Simulation summary

* Mn2Co4Ga2C (I4/mmm): r²SCAN formation energy per atom -0.16 eV/atom
* Ca5GeBr12 (C2/m): r2SCAN+rVV10 formation energy per atom -2.01 eV/atom
* C9H6Cl3NO (P21/c, #14): r2SCAN+rVV10 formation energy per atom -0.17 eV/atom
* Cu1 Hg1 Pa1 Te3 (P21/m, #11): r2SCAN+rVV10 formation energy per atom -0.51 eV/atom
* Fe1 O10 Pa4 (I4/m, #87): r²SCAN formation energy per atom -3.51 eV/atom
* Ag1 Pd2 Ti1 (P4/mmm, #123): r²SCAN formation energy per atom -0.43 eV/atom
* La1 Mg1 Pt4 (F-43m, #216): r²SCAN formation energy per atom -0.96 eV/atom
* C1 Si3 Yb5 (P63/mcm, #193): r²SCAN formation energy per atom -0.48 eV/atom
* Nb4 W3 (R-3m, #166): r²SCAN formation energy per atom -0.04 eV/atom
* Mn3 Si4 (I4/mmm, #139): r²SCAN formation energy per atom -0.19 eV/atom
* Ni2 O10 P2 U1 (C2/m, #12): r2SCAN+U formation energy per atom -2.42 eV/atom
* Eu1 I6 Pb2 (R-3m, #166): r2SCAN+rVV10 formation energy per atom -1.10 eV/atom
* ZnMnP2O7 (P-1): r2SCAN+U formation energy per atom -2.34 eV/atom
* O6 Pb1 Te1 Ti1 (P-31c, #163): r²SCAN formation energy per atom -1.93 eV/atom
* Cs3 La1 Se6 Tm2 (C2/m, #12): r2SCAN+rVV10 formation energy per atom -2.04 eV/atom
* Ca1 Mg2 Zn3 (P63/mmc, #194): r²SCAN formation energy per atom -0.15 eV/atom
* Ce1 Cu2 K2 S4 (C2/m, #12): r²SCAN formation energy per atom -1.38 eV/atom
* Ag2Co2GeO6 (C2/m): r2SCAN+U formation energy per atom -1.13 eV/atom
* Cl6 Hg1 Pu1 (C2/m, #12): r2SCAN+rVV10 formation energy per atom -1.60 eV/atom
* RaNi3V2O8(OH)2 (R-3m): r2SCAN+U formation energy per atom -2.01 eV/atom
* C2 O2 Rb1 (C2/m, #12): r²SCAN formation energy per atom -1.11 eV/atom
* Al12 Ni1 Sc4 (Im-3m, #229): r²SCAN formation energy per atom -0.49 eV/atom
* Ba1 La2 S4 (I-42d, #122): r2SCAN+rVV10 formation energy per atom -2.52 eV/atom
* chopinite magnesium phosphate: r²SCAN formation energy per atom -2.80 eV/atom; vs experimental value: formation enthalpy = -3780 kJ/mol (powder, 298 K, tabulated thermochemical value)